DFT results

Crystal; Symmetry; System; measured; Method; Remark; Result
CoPtNi2Si4; Pm; +1.6% uniaxial strain along [100]; -; PBE; -; "lattice parameter along the a axis 5.320 angstrom; unit-cell edge length b 3.337 angstrom; unit cell dimension c 5.832 angstrom; crystal density 7.761 g cm⁻³; average nearest-neighbor distance ⟨d_NN⟩ 2.316 angstrom; shortest Pt–neighbor distance in the first coordination shell 2.378 angstrom"
GaSc3O6; R-3; P = 6 GPa; -; PBE; -; ΔV/V -4.016 %
GaNbC2; P63mc; -; -; r²SCAN; -; computed minimum direct band gap 0.840 eV
FeSi-type RuSi; P213; -; density = 8.25 g/cm³ (FeSi type), a = 4.73 Å (FeSi type (B20)); PBEsol; -; "crystal density 8.325 g cm⁻³; average nearest-neighbor distance ⟨d_NN⟩ 2.378 angstrom; lattice parameter along the a axis 4.688 angstrom; average Ru-site bond length (13 nearest neighbors) 2.682 angstrom"
SrMgCuSb2; P3m1; -; -; MACE-MPA-0 (machine-learned potential); -; cell volume per atom 28.3 A^3/atom
MnAu2; I4/mmm; -; -; PBE; -; cell volume per atom 16.9 A^3/atom
VTa5C6; P-3m1; on the lattice of ZrTa5C6; -; r²SCAN; -; average DOS within approximately ±0.4 eV of the Fermi level 0.371 states/eV per atom
smithsonite (ZnCO3); R-3c; -3% biaxial strain in the (10-10) plane; -; HSE06@PBE; -; computed minimum direct band gap 6.742 eV
SnI4 (tin tetraiodide); P-43m; -; SnI4 (Pa-3): volume = 46.07 Å³/atom (diffraction); PET-OMat-S+D3(BJ) (machine-learned potential); -; cell volume per atom 45.0 A^3/atom
In3Al3N2P4; P3m1; -; -; MACE-MPA-0 (machine-learned potential); without LO-TO splitting; highest optical phonon frequency at Γ 643 cm⁻¹
Rb2AuCuO2; C2/m; -; -; PBE+U+D4; -; cell volume per atom 25.8 A^3/atom
TaNiAl2; I-4m2; uniaxial strain ∥ [001]: -4.5%, transverse dimensions constant; -; EAM (force field); doubtful: it relaxed to a cell whose proportions differ from the given one's by over 8%; "strain energy 16.60 meV per atom; tension-positive uniaxial stress -8.078 GPa"
Ga4TeSeS2; P3m1; (0001) in-plane biaxial strain of -3%; -; LDA; -; "strain energy 16.84 meV per atom; mean in-plane stress σ_∥ (positive = tensile) -4.021 GPa"
NiCuAl2; P4/mmm; -; -; PBEsol; -; "lattice parameter along the a axis 2.885 angstrom; unit cell dimension c 5.887 angstrom; crystal density 5.973 g cm⁻³; average nearest-neighbor distance ⟨d_NN⟩ 2.497 angstrom; shortest Cu–neighbor distance in the first coordination shell 2.554 angstrom; first-shell Cu bond distance (max.) 2.944 angstrom"
BiScSTe2; -; 2D slab, both in-plane lattice constants changed by +1%; -; PBEsol; -; electron band mass 0.14 m_e
Pb3LaTa3O12; R3m; [0001] axis strained uniaxially by +2%; -; PBEsol; -; "lattice parameter along the a axis 5.630 angstrom; unit cell dimension c 27.56 angstrom; crystal density 9.845 g cm⁻³; average nearest-neighbor distance ⟨d_NN⟩ 2.067 angstrom; shortest Pb–neighbor distance in the first coordination shell 2.436 angstrom; first-shell Pb bond distance (max.) 3.054 angstrom"